1. tetragonal PtAgBa₂O₆ (I4/m, no. 87): DFT (r2SCAN) mean atomic volume 14.5 Å3/atom
2. tetragonal ZnAg₂O₂ (P4₃2₁2, no. 96): DFT (r2SCAN) mean atomic volume 14.1 Å3/atom
3. tetragonal Mn₃YSr₂O₈ (P4/mmm, no. 123): r2SCAN+U mean atomic volume 12.2 Å3/atom
4. monoclinic InSeF (C2/m, no. 12): r2SCAN+rVV10 mean atomic volume 21.1 Å3/atom
5. Cs2Ag2HfTe4 (C222): r2SCAN+rVV10 mean atomic volume 36.1 Å3/atom
6. tetragonal Au₉MnMg₂ (P4/mmm, no. 123): DFT (r2SCAN) mean atomic volume 17.2 Å3/atom
7. monoclinic Ti₂PuCaO₆ (Pc, no. 7): r2SCAN+U mean atomic volume 11.7 Å3/atom
8. CuAu5 (P-62m): DFT (r2SCAN) mean atomic volume 16.7 Å3/atom
9. monoclinic FrSiP₂O₇F (P2₁, no. 4): DFT (r2SCAN) mean atomic volume 14.9 Å3/atom
10. SrTm2S4 (Pnma): DFT (r2SCAN) mean atomic volume 23.8 Å3/atom
11. orthorhombic BeZnTe₂ (Pmc2₁, no. 26): r2SCAN+rVV10 mean atomic volume 25.2 Å3/atom
12. hexagonal Al₆Zn₃La₂ (P6̄2m, no. 189): DFT (r2SCAN) mean atomic volume 20.2 Å3/atom
13. monoclinic strontium tin oxide (P2₁/m, no. 11): DFT (r2SCAN) mean atomic volume 16.7 Å3/atom [lab value: SrSnO3 (Pnma): volume 13.13 Å³/atom (diffraction)]
14. tetragonal Sn₂Y₄N (I4/mmm, no. 139): DFT (r2SCAN) mean atomic volume 25.1 Å3/atom
15. tetragonal ZnBa₂ (I4/mmm, no. 139): r2SCAN+rVV10 mean atomic volume 42.4 Å3/atom
16. tetragonal In₄Ca₉H (I4/m, no. 87): DFT (r2SCAN) mean atomic volume 29.9 Å3/atom
17. tetragonal La₅AsS₄ (I4/mmm, no. 139): r2SCAN+rVV10 mean atomic volume 26.1 Å3/atom
18. rhombohedral In₂ScTlCl₆ (R3̄, no. 148): r2SCAN+rVV10 mean atomic volume 29.2 Å3/atom
19. PbCdInCl5 (C2/c): r2SCAN+rVV10 mean atomic volume 31.3 Å3/atom
20. monoclinic Cu₃OF₅ (P2₁, no. 4): DFT (r2SCAN) mean atomic volume 10.7 Å3/atom
21. monoclinic VPb₂RbCl₈ (P2/m, no. 10): r2SCAN+U+rVV10 mean atomic volume 29.5 Å3/atom
22. monoclinic Ti₄HfN (C2/c, no. 15): DFT (r2SCAN) mean atomic volume 15.8 Å3/atom
23. monoclinic AgRbCsAs (P2₁/m, no. 11): r2SCAN+rVV10 mean atomic volume 33.8 Å3/atom
24. orthorhombic Sr₃O₆S (Cmc2₁, no. 36): DFT (r2SCAN) mean atomic volume 17.0 Å3/atom